First-principles data

According to r2SCAN+rVV10, AuGaSe2 in P42/m has an average volume per atom of 28 Å³/atom.
According to r²SCAN, tetragonal Na3PS4 in #114 has an average volume per atom of 21 Å³/atom. In the lab, it shows a volume of 21.44 Å³/atom (300 K, diffraction).
According to r²SCAN, Bi4Nb2O11 in P-1 has an average volume per atom of 15 Å³/atom.
According to r2SCAN+rVV10, Y2Te3 (yttrium telluride) in #70 has an average volume per atom of 35 Å³/atom.
According to r²SCAN, ZrTiN2 in R-3m has an average volume per atom of 11 Å³/atom.
According to r2SCAN+rVV10, Cs2CdBr2Cl2 in #139 has an average volume per atom of 35 Å³/atom.
According to r2SCAN+U+rVV10, VOBr in Pmmn has an average volume per atom of 18 Å³/atom. When it is measured, the volume is 17.92 Å³/atom (diffraction).
According to r2SCAN+rVV10, SrI2·H2O in #62 has an average volume per atom of 22 Å³/atom.
According to r²SCAN, Cd3(BO3)2 in Pnnm has an average volume per atom of 12 Å³/atom. In the lab, it shows a volume of 11.70 Å³/atom (290 K, diffraction).
At the r²SCAN level, Na2Zn(SeO4)2·2H2O in #2 shows an average volume per atom of 11 Å³/atom. When it is measured, the volume is 10.91 Å³/atom (diffraction).
At the r2SCAN+U+rVV10 level, ZnCr2F12 in P-1 shows an average volume per atom of 12 Å³/atom.
According to r²SCAN, Hf6Zn6O (hafnium zinc oxide) in #227 has an average volume per atom of 16 Å³/atom.
According to r2SCAN+rVV10, K2CuTaSe4 (potassium copper tantalum selenide) in #70 has an average volume per atom of 28 Å³/atom. Measurements on it find a volume of 28.92 Å³/atom (293 K, diffraction).
At the r2SCAN+rVV10 level, CaIn2As2 (calcium indium arsenide) in #166 shows an average volume per atom of 26 Å³/atom.
At the r²SCAN level, Sr2GaGeN in P21/m shows an average volume per atom of 23 Å³/atom.
At the r²SCAN level, Ba3SrIr2O9 (barium strontium iridium oxide) in #15 shows an average volume per atom of 15 Å³/atom.